First-principles data

Compound; Space group; System; Theory; Result; measured
PuNi3-type YNi3; -; -; r²SCAN; volume per atom 14.1 Å^3/atom; volume 14.57 Å³/atom (diffraction)
RbAg(CN)3; C222; -; HSE06; theoretical Eg 3.04 eV; -
cubic CsScSiO4; F-43m; -; r²SCAN; ΔEf -3.12 eV atom⁻¹; -
orthorhombic LaPt2Al3; Cmcm; -; r²SCAN; "calculated density 8.82 g/cm^3; decomposition energy (negative if stable) 99 meV atom⁻¹; energy of cohesion 5.37 eV atom⁻¹; Fermi-level density of states 0.40 per eV per atom"; -
monoclinic AgMnO2; C2/m; start: r²SCAN; DFT (r2SCAN); Eg (r2SCAN starting point of G0W0) 0.87 eV; -
orthorhombic CaPt3O6; Cmmm; -; PBEsol, fully quasi-harmonic; full-QHA αV/3 at 300 K (PBEsol) 5.8 ×10⁻⁶ K⁻¹; -
monoclinic Rb2NiFeO4; Pc; -; r2SCAN+U; net magnetization 0.25 Bohr magnetons per atom; -
BaAu2; Pnma; -; PBE; volume per atom 30.2 Å^3/atom; BaAu2 (P6/mmm): volume 27.44 Å³/atom (diffraction)
orthorhombic CsSnI3; Pnma; -; r²SCAN; "G 7 GPa; elastic modulus 19 GPa"; -
trigonal TiTa3N2Cl; P-3m1; -; PBE; ΔEf -1.09 eV atom⁻¹; -
monoclinic AgMnVO4; Pc; -; r²SCAN; "G 10.4 GPa; elastic modulus 29 GPa"; -
cubic CsNbF3; Pm-3m; -; r²SCAN; net magnetization 0.00 Bohr magnetons per atom; -
orthorhombic RbAgFeF6; Pmmm; -; r2SCAN+U; net magnetization 0.00 Bohr magnetons per atom; -
hexagonal Mn3Os3SiAs2; P-62m; -; r²SCAN; "maximum local magnetic moment 3.87 μB; magnetic polarization J 1.18 T; spin polarization ratio at the Fermi energy (absolute value) 6 %; FM stabilisation energy against the most favourable competing order 58 meV per magnetic atom"; -
KGeP; P-43m; -; HSE06; theoretical Eg 1.34 eV; -
hexagonal CrB3Se6; P63/m; -; r²SCAN; "maximum local magnetic moment 2.99 μB; magnetic polarization J 0.15 T; FM stabilisation energy against the most favourable competing order 1 meV per magnetic atom"; -